First-principles data

Stillinger-Weber (force field) predicts that Cd5ZnS3Se3 (P3m1, No. 156) (-1% equibiaxial strain in (0001)) has an E_strained − E_unstrained of 2.101 meV/atom and an avg. in-plane stress (+ = tension) of -1.350 GPa. DFT-PBE predicts that Li3Al2Bi2 (C2/m, No. 12) (-1% equibiaxial strain in (010)) has a DOS within ~0.2 eV of E_F of 0.212 states/eV per atom. DFT (LDA) gives HfSnSi2O8 (I-4m2, No. 119) a CBM effective mass of 0.45 m_e. DFT-PBE predicts that pyrochlore lead pyrotantalate (at a pressure of 3 GPa) (remark: doubtful) has a harmonic mean of the directional hole effective masses of 2.082 m_e. optB88-vdW predicts that 1T-hafnium(IV) selenide has an average volume per atom of 25.7 Å3/atom. vdW-DF2 gives Ba2CaWS6 (I4/m, No. 87) an average volume per atom of 27.0 Å3/atom. DFT-PBEsol predicts that NiCuAl2 (P4/mmm) (+1% biaxial strain in the (100) plane) has a lowest zone-centre optic mode frequency (negative when imaginary) of 147.7 cm-1. DFT (LDA) predicts that manganese dichloride (MnCl2) (C2/m, No. 12) (sheared by +3% between the [010] and [100] axes) has a total magnetic moment per atom of 0.00 μB per atom. DFT (LDA) predicts that CdHgCl4 (C2/m) has a lowest zone-centre optic mode frequency (negative when imaginary) of 38.62 cm-1. HSE06@PBE predicts that HfZr3S2Se6 (Pm, No. 6) (uniaxially strained by +3% along [010]) has a theoretical minimum direct energy gap of 1.188 eV. WC gives Ru4RhCoAl6 (P4mm, No. 99) (+0.75% equibiaxial strain in (001)) a theoretical band gap of 0.00 eV. r2SCAN+rVV10 predicts that niobium monoarsenide (NbAs) (Fm-3m, No. 225) has an average volume per atom of 18.2 Å3/atom. In the lab, NbAs (I41md) shows a volume of 17.39 Å³/atom (diffraction).